{"compound": "CuPdMgGe", "space_group": "F-43m, #216", "method": "DFT-LDA", "density of states within about 0.2 eV of the Fermi level [states/eV per atom]": 0.276, "mean Fermi velocity [10⁵ m/s]": 9.019}
{"compound": "V4C", "space_group": "I4_1/amd, #141", "method": "PET-OMAD-S (machine-learned potential)", "volume [Å³/atom]": 11.5}
{"compound": "Ti2YN3", "space_group": "P-3m1, #164", "method": "r²SCAN", "lowest optical phonon at the zone centre (negative if imaginary) [cm⁻¹]": 161.0}
{"compound": "B2 ZrCo", "measured": "volume = 16.29 Å³/atom (diffraction)", "method": "GGA-PBEsol", "remark": "not the ground state", "volume [Å³/atom]": 15.5}
{"compound": "CaF2-type Al2Pt", "measured": "volume = 17.20 Å³/atom (diffraction)", "method": "rMS-RPBEl", "volume [Å³/atom]": 17.3}
{"compound": "Hf4N3", "space_group": "I4/mmm", "method": "r²SCAN", "density [g/cm³]": 13.55, "mean distance to the nearest neighbour [Å]": 2.226, "lattice constant a [Å]": 4.515, "lattice constant c [Å]": 9.091, "mean distance from the Hf site to its first shell of neighbours [Å]": 2.253}
{"compound": "SnSrSeO6", "space_group": "P312, #149", "method": "GGA-PBEsol", "bulk modulus [GPa]": 101}
{"compound": "AuZnBa2", "space_group": "P3m1, #156", "method": "HSE", "computed band gap [eV]": 0.00}
{"compound": "ordered BeZnSe0.5S1.5", "space_group": "C2, #5", "method": "GGA-PBEsol", "remark": "without LO-TO splitting", "top optical phonon [cm-1]": 560}
{"compound": "In4GaPSb4", "space_group": "R3m", "method": "HSE", "density of states within about 0.2 eV of the Fermi level [states/eV per atom]": 0.022}
{"compound": "Ti2WAl", "space_group": "Fm-3m", "method": "r²SCAN", "lattice constant a [Å]": 6.337, "density [g/cm³]": 8.001, "mean distance to the nearest neighbour [Å]": 2.744}
{"compound": "Al2SrS4", "space_group": "I422, #97", "system": "ε_biax = -1.6% in the (110) plane", "method": "DFT-LDA", "volume [Å³/atom]": 21.6}
{"compound": "Li4OBr2", "space_group": "I4/mmm, #139", "system": "+2.25% [110] uniaxial strain, lateral dimensions fixed", "method": "LAK", "energy relative to the unstrained cell [meV/atom]": 1.671, "uniaxial stress, positive in tension [GPa]": 1.606}
{"compound": "Ag2Ti", "space_group": "P6/mmm, #191", "method": "DFT-LDA", "volume [Å³/atom]": 15.9}
{"compound": "AuCuLaMg", "space_group": "R3m, #160", "system": "cell parameters taken from MgLaPtAu", "method": "r2SCAN+SOC", "density of states within about 0.2 eV of the Fermi level [states/eV per atom]": 0.645, "mean Fermi velocity [10⁵ m/s]": 4.794}
{"compound": "S", "space_group": "Cmme", "system": "at 4 GPa", "measured": "S (Fddd) at ambient pressure: volume = 25.78 Å³/atom (diffraction)", "method": "HSE06+D3", "volume [Å³/atom]": 20.6}
{"compound": "Ti2N2O", "space_group": "Cmc21", "method": "GGA-PBEsol", "shear modulus (Hill average) [GPa]": 27.98, "Young's modulus (Hill average) [GPa]": 76.96, "Poisson's ratio (Hill average)": 0.375, "longitudinal speed of sound in a polycrystal [km/s]": 7.002, "transverse speed of sound in a polycrystal [km/s]": 3.129}
{"compound": "RbTaSCl4", "space_group": "C2", "method": "vdW-DF3-opt2", "volume [Å³/atom]": 26.7}
{"compound": "W3Te5S", "space_group": "Cm, #8", "method": "HSE", "remark": "doubtful: it includes the strain energy of another functional's geometry", "energy of formation [eV/atom]": -0.23}
{"compound": "beta-Ge3N4", "system": "biaxially strained by -3% in the (10-10) plane, cell otherwise fixed", "measured": "Ge3N4 (phase not stated): static permittivity = 6.5 (film)", "method": "GGA-PBEsol", "static permittivity": 10.7}
{"compound": "Y2SbO2", "space_group": "I4/mmm, #139", "method": "SevenNet-l3i5 (machine-learned potential)", "shear modulus (Hill average) [GPa]": 24.64, "Young's modulus (Hill average) [GPa]": 66.66, "elastic constant C11 [GPa]": 129.5, "elastic constant C12 [GPa]": 89.12, "elastic constant C13 [GPa]": 36.06, "elastic constant C33 [GPa]": 113.5}
{"compound": "V6GeAs", "space_group": "Pm-3", "method": "DFT-LDA", "remark": "doubtful: it includes the strain energy of another functional's geometry", "energy of formation [eV/atom]": -0.46}
{"compound": "Hf2ZrTi3N6", "space_group": "C2/m", "system": "at 6 GPa", "method": "r²SCAN", "volume [Å³/atom]": 10.4}
{"compound": "RhPdBaGe2", "space_group": "I-4m2, #119", "method": "TPSS", "energy of formation [eV/atom]": -0.66}